First-principles data

crystal & space group & system & experiment & functional & remark & result \\
\hline
Co₄GeP₃ & Pm & - & - & r2SCAN & - & volume 11.6 Å³/atom \\
TaNi₂Ru intermetallic & Cmcm & (021) face, spin polarisation off & - & PBEsol & - & surface energy 2.92 J/m2 \\
tantalum digermanide (TaGe₂) & I4/mmm & - & TaGe2 (P6222): volume 15.79 Å³/atom (diffraction) & r2SCAN & - & volume 16.1 Å³/atom \\
Ni₁₆MnSi₇O₃₂ & P4̄2m & - & - & r²SCAN+U & the magnetic order is undecided & magnetic moment 0.05 μB/atom \\
Hf₅Ru₈In₅ intermetallic & Cmmm & - & - & r2SCAN & - & density 12.12 g/cm³; cohesive energy 5.75 eV/atom; states at Fermi level 0.231 per eV per atom \\
Lu3Ti13C8 & R-3m & - & - & r2SCAN & - & density 5.93 g/cm³; energy above competing phases 123 meV/atom; cohesive energy 6.25 eV/atom; states at Fermi level 0.59 per eV per atom \\
cobalt nickel boride (Co₅Ni₃B₄) & Amm2 & dilute limit of Cu doping & - & r2SCAN & - & heat of solution of Cu 0.37 eV; heat of solution of Cu at saturation 0.37 eV; change of volume by one atom of Cu 0.9 Å³; excess of the heat at saturation over that from the element 0.00 eV \\
tin tungsten oxide (Sn₈W₈O₃₃) & P1 & - & - & r²SCAN+U & - & computed band gap 1.61 eV \\
KZr4Ni2P3Te2 & R-3m & - & - & r2SCAN & - & shear modulus 52 GPa; Young's modulus 132 GPa \\
lanthanum aluminum nitride (La₄AlN₃) & I4mm & - & - & r2SCAN & - & magnetic moment 0.00 μB/atom \\
sodium lithium indium oxide (Na₄LiInO₄) & Pmmn & - & - & r2SCAN & - & volume 14.1 Å³/atom \\
zinc tungsten nitride (Zn₃WN₄) & Pmn2₁ & neutral missing Zn atom, Zn-rich conditions & - & r2SCAN & - & formation energy 4.92 eV \\